First-principles data

Compound; Space group; System; Theory; Remark; Result; lab value
AuZn; Fd-3m; on the lattice of LiZn; DFT-PBEsol; -; "density of states within about 0.2 eV of the Fermi level 0.219 states/eV per atom; mean Fermi velocity 14.90 10⁵ m/s"; -
tetragonal Ti-Ag-Cu compound Ti₂AgCu; P4mm; -; DFT-PBEsol; -; "density of states within about 0.2 eV of the Fermi level 0.576 states/eV per atom; mean Fermi velocity 3.867 10⁵ m/s"; -
Ti₂CGe MAX phase; P6₃/mmc; +3% strain along [0001], no Poisson relaxation; DFT-PBEsol; doubtful; density of states within about 0.2 eV of the Fermi level 0.403 states/eV per atom; -
hcp elemental ruthenium; -; (10-10)-plane biaxial strain: +1.5%, cell clamped out of plane; DFT (LDA); -; "density of states within about 0.2 eV of the Fermi level 0.809 states/eV per atom; mean Fermi velocity 6.503 10⁵ m/s; energy relative to the unstrained cell 14.22 meV/atom; mean in-plane stress, positive in tension 12.41 GPa"; -
orthorhombic Ni-Cu-Sn compound Ni₃Cu₃Sn₂; Pmm2; under biaxial strain of +0.5% in the (001) plane; TPSS; -; density of states within about 0.2 eV of the Fermi level 0.535 states/eV per atom; -
orthorhombic hafnium niobium silicide HfNbSi₄; Amm2; -; PW91; -; density of states within about 0.2 eV of the Fermi level 0.445 states/eV per atom; -
monoclinic Au-Cu-Sn compound Au₃CuSn₄; C2/m; -; DFT (LDA); -; density of states within about 0.2 eV of the Fermi level 0.316 states/eV per atom; -
monoclinic Al1 Br2 P2 Sb1; P2/m; at 3 GPa; DFT-PBEsol; -; density of states within about 0.2 eV of the Fermi level 0.230 states/eV per atom; -
AlAsS4; Cmmm; on the lattice of AlVS4; DFT-PBEsol; -; density of states within about 0.2 eV of the Fermi level 0.408 states/eV per atom; -
rhombohedral barium hafnium phosphide BaHfP₂; R-3m; at 1.5 GPa; DFT-PBEsol; -; "density of states within about 0.2 eV of the Fermi level 0.192 states/eV per atom; mean Fermi velocity 5.707 10⁵ m/s"; -
gamma-nickel; -; -; DFT-PBEsol; -; "density of states within about 0.2 eV of the Fermi level 1.616 states/eV per atom; mean Fermi velocity 2.942 10⁵ m/s; spin polarisation near the Fermi level -79.19 %; shear modulus (Hill average) 110.7 GPa; Young's modulus (Hill average) 286.5 GPa; elastic constant C12 185.3 GPa"; shear modulus 80 GPa, Young's modulus 210 GPa (298 K), C12 152 GPa (single crystal, 293 K, adiabatic)
cubic platinum germanide Pt₃Ge; Fm-3m; at 15 GPa; SCAN; -; "density of states within about 0.2 eV of the Fermi level 0.515 states/eV per atom; mean Fermi velocity 7.068 10⁵ m/s"; -
orthorhombic La-Co compound La₂Co₃; Cmce; under biaxial strain of +2% in the (001) plane; DFT-PBEsol; -; "density of states within about 0.2 eV of the Fermi level 1.041 states/eV per atom; spin polarisation near the Fermi level -34.15 %; largest spin moment on one atom 0.922 μB"; unstrained La2Co3 (Cmce): ordered moment 0.35 μB (powder, for Co, neutron diffraction)
monoclinic Ge3 Ni2 Pd2 Si1; Pm; ε_[100] = +3%, uniaxial; AM05; -; density of states within about 0.2 eV of the Fermi level 0.366 states/eV per atom; -
orthorhombic tungsten vanadium nitride WVN₂; Pmm2; -; DFT-PBEsol; -; "density of states within about 0.2 eV of the Fermi level 0.459 states/eV per atom; mean Fermi velocity 3.979 10⁵ m/s"; -
monoclinic platinum palladium nickel germanide PtPdNi₂Ge₄; Pm; ε_[010] = -3.6%, uniaxial; DFT (LDA); -; density of states within about 0.2 eV of the Fermi level 0.330 states/eV per atom; -
WC-type niobium(III) nitride; -; -; DFT-r2SCAN; -; "density of states within about 0.2 eV of the Fermi level 0.085 states/eV per atom; energy relative to the rocksalt structure -221.4 meV/atom"; -
cubic Li-Ni-Ga compound LiNiGa₂; Fm-3m; -; DFT-PBE; -; "density of states within about 0.2 eV of the Fermi level 0.265 states/eV per atom; mean Fermi velocity 9.128 10⁵ m/s"; -
tetragonal Pd-Pb compound PdPb₂; I4/mcm; ε_[001] = +3%, uniaxial; DFT-PBE; -; "density of states within about 0.2 eV of the Fermi level 0.537 states/eV per atom; energy relative to the unstrained cell 4.028 meV/atom; uniaxial stress, positive in tension 1.661 GPa"; -
CuSnO3; R-3; -; DFT-PBEsol; not the ground state; "density of states within about 0.2 eV of the Fermi level 0.867 states/eV per atom; largest spin moment on one atom 0.557 μB"; -
trigonal vanadium tin selenide VSn₂Se₆; P-3m1; [11-20]–[0001] shear strain: +1.12%; PBE+D3(BJ); -; "density of states within about 0.2 eV of the Fermi level 0.365 states/eV per atom; spin polarisation near the Fermi level 69.03 %; largest spin moment on one atom 1.451 μB; energy relative to the unstrained cell 0.112 meV/atom; shear stress 0.136 GPa"; -
hexagonal Se2 Te2 Ti1 W1; P-6m2; (0001)-plane biaxial strain: +1.5%, cell clamped out of plane; PBE+rVV10L; doubtful: the average over energy may be far from the value at the Fermi level itself, and can even change the other way; density of states within about 0.2 eV of the Fermi level 0.514 states/eV per atom; -
CsCl-type CoGa; -; -; DFT-PBEsol; -; "density of states within about 0.2 eV of the Fermi level 0.596 states/eV per atom; mean Fermi velocity 2.655 10⁵ m/s"; -
MnHI; P63/mmc; -; BLYP; doubtful; "density of states within about 0.2 eV of the Fermi level 0.447 states/eV per atom; spin polarisation near the Fermi level -45.92 %"; -